Simulation summary

| Formula | Space group | System | Method | Remark | Result | measured |
|---|---|---|---|---|---|---|
| tetragonal TiCoNiSi6 (titanium cobalt nickel silicide) | No. 107 | +4.5% uniaxial strain along [100] | GGA-PBE | - | longitudinal stress in uniaxial tension (+) or compression (−) 6.845 GPa | - |
| cubic intermetallic RhCo | No. 227 | - | GGA-PBEsol | - | cell volume per atom 12.3 A^3/atom | - |
| rhombohedral cadmium tin phosphide | No. 160 | -0.8% uniaxial strain along [1-100] | PBE+D3(BJ) | - | density of states N(E) averaged over approximately E_F ± 0.2 eV 0.124 states/eV per atom | - |
| monoclinic LuYSi2O7 | No. 12 | -0.5% biaxial strain in the (100) plane | PET-OMat-S (machine-learned potential) | - | cell volume per atom 12.9 A^3/atom | - |
| beta-tin selenide | No. 63 | - | LDA | - | calculated minimum direct energy gap 0.235 eV | SnSe (Pnma): smallest direct gap = 1.3 eV |
| orthorhombic Ga2AlAs3 (gallium aluminum arsenide) | No. 44 | +4.5% biaxial strain in the (001) plane | AM05 | doubtful: the gap is so narrow that the bands may be inverted | hole conductivity effective mass (directional harmonic mean) 0.060 m_0 | - |
| MoSeTe | - | nanosheet | r²SCAN | doubtful | conduction band minimum below the vacuum level 4.10 eV | - |
| tetragonal KMnP (potassium manganese phosphide) | No. 129 | at 8 GPa | GGA-PBE | not the ground state | cell volume per atom 17.5 A^3/atom | KMnP (P4/nmm) at ambient pressure: volume = 22.77 Å³/atom (diffraction) |
| cubic Ba2BiTaO6 (barium bismuth tantalum oxide) | No. 225 | - | WC | - | calculated minimum direct energy gap 2.473 eV | Ba2BiTaO6 (R-3): band gap = 3.2 eV (film, 40 nm, optical absorption) |
| Sr2TiSnO6 | I4/m | at 6 GPa | r²SCAN | - | lattice parameter a 5.542 angstrom; unit cell dimension c 7.970 angstrom; density 5.939 g cm⁻³; avg. NN distance r_NN 2.079 angstrom | - |
| 6H-ZnS | P63mc | -0.8% biaxial strain in the (0001) plane | GGA-PBEsol | - | lattice parameter a 3.757 angstrom; unit cell dimension c 18.68 angstrom; density 4.251 g cm⁻³; avg. NN distance r_NN 2.310 angstrom; minimum first-shell distance around Zn 2.310 angstrom; longest Zn bond length in the first coordination shell 2.321 angstrom | unstrained ZnS (6H, P63mc): a = 3.82, c = 18.72 Å, density = 4.099 g/cm³ |
| B2Al3AsSb4 | Imm2 | - | PBE+D3 | doubtful | density of states N(E) averaged over approximately E_F ± 0.2 eV 0.047 states/eV per atom | - |
| cubic rubidium germanium bromide | - | - | PBE+D3(BJ) | - | minimum optical phonon frequency ω_min at the Γ point (imaginary modes negative) -63.99 cm-1 | - |
| cubic intermetallic BaPd2 | No. 227 | on the lattice of CaPd2 | GGA-PBE | without LO-TO splitting | ω_max(Γ) 256 cm-1 | - |
| PdCoGaAl | P4mm | at 8 GPa | rSCAN | - | density of states N(E) averaged over approximately E_F ± 0.2 eV 0.323 states/eV per atom; average Fermi velocity 6.502 10⁵ m/s; spin polarization near the Fermi level 4.67 %; highest spin moment of any atom 0.891 μB | - |
| hcp osmium | - | - | optB86b-vdW | - | cell volume per atom 14.2 A^3/atom | volume = 13.99 Å³/atom (diffraction) |
| Mg2H2SiO5 | Imm2 | - | MACE-MPA-0 (machine-learned potential) | - | minimum optical phonon frequency ω_min at the Γ point (imaginary modes negative) 84.32 cm-1 | - |
| monoclinic ordered AlSe0.5S0.5 | No. 8 | - | PBE+D3(BJ) | - | density 2.978 g cm⁻³; avg. NN distance r_NN 2.361 angstrom; lattice parameter a 16.16 angstrom; lattice parameter b 3.644 angstrom; unit cell dimension c 11.69 angstrom; conventional unit cell angle β 126.7 degrees | - |
| Sn3GeO4 | Cm | +2% uniaxial strain along [001], other dimensions held | HSE06@PBE | - | calculated bandgap 1.10 eV | - |
| SrY2SnO6 | R32 | - | GGA-PBE | doubtful | hole conductivity effective mass (directional harmonic mean) 2.434 m_0 | - |
| monoclinic ordered TlCuCl1.5Br1.5 | No. 8 | - | SCAN | - | density of states N(E) averaged over approximately E_F ± 0.2 eV 0.585 states/eV per atom | - |
| monoclinic titanium orthosilicate | No. 5 | +2% biaxial strain in the (001) plane, other dimensions held | MS2 | doubtful | hole conductivity effective mass (directional harmonic mean) 1.788 m_0 | - |
| trigonal ordered Cd0.8Hg0.2Se | No. 156 | - | CHGNet 0.3.0 (machine-learned potential) | - | cell volume per atom 30.1 A^3/atom | - |
| tetragonal HfSiS | No. 129 | - | MACE-MPA-0 (machine-learned potential) | - | cell volume per atom 16.5 A^3/atom | volume = 16.52 Å³/atom (diffraction) |
| Au3Cl2Br | Immm | - | GGA-PBE | - | formation energy from the elements 0.14 eV atom⁻¹ | - |
| monoclinic LaY2LuO6 (lanthanum yttrium lutetium oxide) | No. 6 | +2.25% shear strain between [001] and [010] | GGA-PBEsol | - | ΔE vs. the undeformed cell 1.121 meV/atom; σ_shear 1.163 GPa | - |
| tetragonal Si3CGe2 | No. 119 | - | GGA-PBEsol | - | density of states N(E) averaged over approximately E_F ± 0.2 eV 0.089 states/eV per atom | - |
| Ruddlesden–Popper Nb2SrLi2O7 | No. 139 | -1% biaxial strain in the (001) plane | GGA-PBE | - | cell volume per atom 12.0 A^3/atom | unstrained Nb2SrLi2O7 (I4/mmm): volume = 11.76 Å³/atom (diffraction) |
| Al3Se2S | - | nanosheet | r²SCAN | - | conduction band minimum below the vacuum level 3.86 eV | - |
| tetragonal intermetallic FeCo2Ni | No. 123 | - | GGA-PBEsol | - | density of states N(E) averaged over approximately E_F ± 0.2 eV 0.936 states/eV per atom; average Fermi velocity 3.265 10⁵ m/s; spin polarization near the Fermi level -54.84 %; highest spin moment of any atom 2.573 μB | - |
| ZnIn | Pm-3m | - | WC | - | cell volume per atom 20.3 A^3/atom | - |
| tetragonal HfAlC2 (hafnium aluminum carbide) | No. 123 | - | revTPSS | doubtful: it includes the strain energy of another functional's geometry | formation energy from the elements -0.20 eV atom⁻¹ | - |